Simulation summary

We ran r²SCAN on Sn4SiGe5 (space group R3m) and found that its average DOS within approximately ±0.4 eV of the Fermi level is 0.052 states/eV per atom, its highest zone-center phonon frequency of the computed cell is 378.8 cm⁻¹ and its ΔE_mix vs. R3m Sn2Si3 and R3m Sn2Ge3 is 2.492 meV per atom. We ran GGA-PBEsol on double perovskite Ba2ZnWO6 and found that its volume is 13.2 Å³ per atom. When Ba2ZnWO6 (Fm-3m) is measured, the volume is 13.37 Å³/atom (diffraction). We ran GAM on Sn4Ge7Si (space group P3m1, no. 156) ((0001) biaxial strain, ε = -1%) and found that its theoretical VBM–CBM gap is 0.00 eV. When W8NbMo (space group P-1, no. 2) ((001) biaxial strain, ε = -1.5%) is calculated with HSE12s+SOC, the volume is 15.7 Å³ per atom. We ran MACE-MPA-0 (machine-learned potential) on GaO (space group Imm2, no. 44) (-0.5% axial strain in the [010] direction) and found that its volume is 15.8 Å³ per atom. When GaAl2BAs4 (space group Pm, no. 6) is calculated with optPBE-vdW, the volume is 21.2 Å³ per atom. When Ag3Ga (space group Pm-3m, no. 221) is calculated with r²SCAN, the resistivity ρ at 300 K is 9.0 μΩ·cm. We ran HSE on ScAl2N3 (space group I-4m2, no. 119) and found that its theoretical lowest direct bandgap is 3.630 eV. We ran BLYP on K2GaH5 (space group P4/mmm, no. 123) (remark: doubtful: it includes the strain energy of another functional's geometry) and found that its formation energy is -0.10 eV/atom. We ran HSE on LaScNi4In2 (space group P-6m2, no. 187) and found that its average DOS within approximately ±0.2 eV of the Fermi level is 0.461 states/eV per atom, its modulus of rigidity (Hill average) is 30.22 GPa, its Hill-averaged Young's modulus is 81.68 GPa, its elastic stiffness c11 is 151.2 GPa, its elastic stiffness c12 is 94.22 GPa and its elastic stiffness c13 is 57.21 GPa. When TaRhPtCu (space group F-43m) is calculated with PBEsol+SOC, the average DOS within approximately ±0.2 eV of the Fermi level is 0.745 states/eV per atom and the mean magnitude of the group velocity on the Fermi surface is 3.454 10⁵ m/s. We ran TM on LiRh2Si (space group Immm) and found that its average DOS within approximately ±0.4 eV of the Fermi level is 0.250 states/eV per atom. We ran HSE on α-Ti (space group P6_3/mmc, no. 194) (+5.4% shear deformation between [0001] and [11-20]) and found that its average DOS within approximately ±0.2 eV of the Fermi level is 0.602 states/eV per atom, its mean magnitude of the group velocity on the Fermi surface is 4.091 10⁵ m/s, its total energy per atom referenced to zero strain is 11.07 meV per atom and its shear component of the stress tensor is 3.651 GPa. We ran r²SCAN on KBaSeI (space group P4/mmm, no. 123) (remark: doubtful) and found that its me* is 0.47 m₀. We ran MACE-MPA-0 (machine-learned potential) on Zr2PdAu3Al2 (space group P3m1) and found that its lowest zone-center optical phonon frequency (negative if imaginary) is 54.94 cm⁻¹. We ran WC on Au7Si (space group Fm-3m, no. 225) and found that its theoretical VBM–CBM gap is 0.00 eV. When Nb4CN3 (space group P-3m1) is calculated with r2SCAN-L, the volume is 10.8 Å³ per atom. We ran MACE-MPA-0 (machine-learned potential) on Hf3TiIr4 (space group Imm2, no. 44) ((100) biaxial strain, ε = -1%) and found that its volume is 16.8 Å³ per atom. We ran rSCAN on MgHfRuAu (space group F-43m, no. 216) (at the lattice parameters of MgHfRuRh) and found that its theoretical VBM–CBM gap is 0.00 eV. When SrAgGa (space group Imm2, no. 44) is calculated with r²SCAN, the formation energy is -0.43 eV/atom. When alpha-V2O5 (space group Pmmn) is calculated with r2SCAN+D3(BJ), the lowest zone-center optical phonon frequency (negative if imaginary) is 64.71 cm⁻¹, the direction-averaged optical dielectric constant is 5.168 and the polarization-averaged long-wavelength refractive index is 2.273. In experiments on V2O5 (Pmmn), the electronic permittivity is 4 and the refractive index is 2.42. When Ca2MgCo2 (space group Immm, no. 71) is calculated with GGA-PBEsol, the calculated density is 3.718 g/cm^3, the average nearest-neighbour interatomic distance is 2.644 angstrom, the unit-cell parameter a is 4.402 angstrom, the b is 5.047 angstrom, the unit cell dimension c is 8.939 angstrom and the mean Co-site bond distance (CN = 3) is 2.499 angstrom. When Sr3SSe2 (space group P-3m1, no. 164) is calculated with HSE, the unit-cell parameter a is 4.377 angstrom, the unit cell dimension c is 10.73 angstrom, the calculated density is 4.224 g/cm^3, the average nearest-neighbour interatomic distance is 3.085 angstrom and the average distance from Sr to its 6 nearest neighbors is 3.096 angstrom. We ran MACE-MPA-0 (machine-learned potential) on MgCd3STe3 (space group Pm) (remark: without LO-TO splitting) and found that its highest Γ-point phonon frequency is 276 cm⁻¹.